First-principles data

Q: What does EAM (force field) give for Co4Ag3Al7 in P3m1 (remark: doubtful: it relaxed to a cell whose proportions differ from the given one's by over 8%)?
A: The average volume per atom is 15.1 Å³/atom.

Task: estimate the DFT-r2SCAN result for hexagonal AlTaW in #187.
Answer: average volume per atom 16.8 Å³/atom

Q: What does MEAM (force field) give for orthorhombic FeMnNi6 in #65 ((001) biaxial strain, ε = +1.5%)?
A: The average volume per atom is 11.4 Å³/atom.

Q: What does rVV10 give for hexagonal CrNbS4 in #187 (remark: doubtful)?
A: The average volume per atom is 18.4 Å³/atom.

Task: estimate the DFT (LDA) result for rock-salt mercuric sulfide in #225.
Answer: average volume per atom 19.8 Å³/atom
Experiment gives HgS (F-43m) a volume of 25.05 Å³/atom (diffraction).

Q: What does DFT-PBEsol give for orthorhombic PbSi5Sn2 in #35 ((001) biaxial strain, ε = -1%)?
A: The average volume per atom is 25.1 Å³/atom.

Task: estimate the DFT-r2SCAN result for Ge5Se2Te3 in R-3m.
Answer: average volume per atom 24.8 Å³/atom

Q: What does DFT (LDA) give for trigonal ordered In0.5Sc0.5N in #156 (at a pressure of 9 GPa)?
A: The average volume per atom is 13.0 Å³/atom.

Task: estimate the DFT (LDA) result for NaAlSi in P4/nmm (+1.5% biaxial strain in the (001) plane).
Answer: average volume per atom 20.2 Å³/atom
Measurements on unstrained NaAlSi (P4/nmm) find a volume of 21.03 Å³/atom (diffraction).

Task: estimate the DFT-r2SCAN result for cubic perovskite magnesium metatitanate.
Answer: average volume per atom 11.1 Å³/atom
Measurements on MgTiO3 (R-3) find a volume of 10.25 Å³/atom (diffraction).

Q: What does SevenNet-l3i5 (machine-learned potential) give for trigonal C3MoTaV in #156?
A: The average volume per atom is 10.3 Å³/atom.

Task: estimate the DFT-PBEsol result for monoclinic CMo2N2Ta in #8 ((100) biaxial strain, ε = +0.8%).
Answer: average volume per atom 10.4 Å³/atom